CaPb4O5 (No. 87)
functional: LAK
calculated minimum direct band gap: 1.013 eV

Ge2H12Ga2N2 (No. 14)
functional: optB88-vdW
calculated minimum direct band gap: 3.726 eV

Mg2Ge2SbPAs2 (No. 1)
functional: HSE06
calculated minimum direct band gap: 1.362 eV

AlPSiS (No. 156)
functional: LDA (VWN)
calculated minimum direct band gap: 1.958 eV

B-tantalum(V) oxide, (100) in-plane biaxial strain of -1%
functional: GW (G0W0@HSE06)
calculated minimum direct band gap: 5.286 eV
experimental value: unstrained Ta2O5 (Amm2): band gap 4.0 eV (powder, diffuse reflectance)

B5PAs3Sb (No. 160), (0001) in-plane biaxial strain of -1%
functional: r2SCAN+D3(BJ)
calculated minimum direct band gap: 1.836 eV

Bi5Co5V4 (No. 82)
functional: HSE06
calculated minimum direct band gap: 1.576 eV

Ag2SiSe3 (No. 9), pressurized to 6 GPa
functional: DD-PBE0
calculated minimum direct band gap: 1.980 eV

β-NaFeO2-type magnesium silicon nitride, +1.6% axial strain in the [001] direction
functional: TASK
calculated minimum direct band gap: 6.261 eV
experimental value: MgSiN2 (Pna21): smallest direct gap 6.35 eV (film, optical transmittance)

BaSrGeS4 (P21/m), -1.6% uniaxial strain along [100]
functional: HSE06
calculated minimum direct band gap: 3.762 eV
strain energy: 0.924 meV/atom
axial stress under uniaxial loading (tensile positive): -0.631 GPa

SrGe3Te4 (No. 6), at the lattice parameters of BaGe3Te4
functional: HSE06
calculated minimum direct band gap: 0.953 eV
median photon energy of the optical transitions: 3.170 eV

NbCs3O4 (No. 44)
functional: HSE06
calculated minimum direct band gap: 4.778 eV

Ga7InSe5S3 (No. 156)
functional: MGGAC
calculated minimum direct band gap: 2.308 eV

Cu2SiSe3 (No. 9), biaxially strained by +4.5% in the (100) plane, cell otherwise fixed
functional: LC-ωPBE
calculated minimum direct band gap: 5.699 eV
median photon energy of the optical transitions: 10.02 eV

C6H10O6 (C2), at 6 GPa
functional: GW (G0W0@HSE06)
calculated minimum direct band gap: 7.895 eV

orthorhombic barium silicide
functional: evGW@r2SCAN
calculated minimum direct band gap: 1.657 eV
experimental value: BaSi2 (Pnma): smallest direct gap 1.39 eV (film, 500 nm, 295 K, direct absorption edge from photocurrent spectrum)

ZnMgAsH (No. 166)
functional: HSE06
calculated minimum direct band gap: 2.481 eV

La2STeH2 (P-3m1), +2% uniaxial strain along [1-100]
functional: GW (G0W0@r2SCAN)
calculated minimum direct band gap: 2.965 eV

Pb2OSe (P4/nmm)
functional: HSEsol
calculated minimum direct band gap: 1.916 eV

ordered Al0.5Ga0.5N (No. 166)
functional: WC
calculated minimum direct band gap: 2.807 eV

SnLi10P2S12 (No. 105)
functional: HSE12s
calculated minimum direct band gap: 3.275 eV
harmonic mean of the directional hole effective masses: 2.758 m_0

Ag2SrSe2 (No. 15)
functional: DD-r2SCANH
calculated minimum direct band gap: 1.716 eV

ordered In0.5Al0.5Sb (No. 156)
functional: AK13
calculated minimum direct band gap: 1.149 eV

lanthanum pyrosilicate (La2Si2O7) (No. 4)
functional: AM05
calculated minimum direct band gap: 3.528 eV